First-principles data

According to PBE, Sr2TiHfO6 [Amm2] (+1% biaxial strain in the (001) plane) has a d_max from Sr to its first coordination shell of 3.110 Å and an ε⊥ (normal to the (001) plane) of -0.725 %.

According to RPBE, beta-Si3N4 [P63/m] (-1.6% biaxial strain in the (10-10) plane) has a calculated smallest direct gap of 4.563 eV. When unstrained Si3N4 (Fd-3m) is measured, the band gap is 4.85 eV (powder, soft X-ray emission and absorption).

According to r²SCAN+SOC, a 2D sheet of WSSe (biaxial in-plane strain ε = -1%) (remark: doubtful) has a VBM depth below vacuum of 5.01 eV.

At the r²SCAN level, VTaN₂ [P6̄, #174] (+0.75% uniaxial deformation along [11̄00]) (remark: doubtful) shows a D(E) averaged from about 0.4 eV below to about 0.4 eV above EF of 0.275 states/eV per atom.

At the PBEsol level, Cd5SnS2Se4 [P3m1] shows a mean atomic volume of 28.2 Å^3/atom.

According to PBEsol, Au₁₀HfCa [P6/mmm, #191] has a mean atomic volume of 19.5 Å^3/atom.

At the SevenNet-l3i5 (machine-learned potential) level, VTaO₅ [P2₁/m, #11] (applied [010]–[001] shear of +2.25%) shows a total energy per atom referenced to zero strain of 0.480 meV per atom and a tangential stress of 0.515 GPa.

According to PBEsol, PdLu₄Ge₈ [Pmm2, #25] (at 5 GPa) has a D(E) averaged from about 0.4 eV below to about 0.4 eV above EF of 0.334 states/eV per atom.

At the PBEsol level, CuPt-ordered GaInSb₂ [R3m, #160] (at 8 GPa) shows a volume strain εV of -12.04 %.

According to MACE-MPA-0 (machine-learned potential), Al₂CoRu [P4/mmm, #123] (remark: without LO-TO splitting) has a top zone-centre optical mode of 366 cm-1.

At the SevenNet-l3i5 (machine-learned potential) level, WTaVC₃ [P3m1, #156] shows an elastic tensor component C44 of 153.1 GPa.

According to LDA, ZrAlN2 [P-3m1] has a D(E) averaged from about 0.2 eV below to about 0.2 eV above EF of 0.246 states/eV per atom and a Fermi velocity averaged over the Fermi surface of 6.944 10⁵ m/s.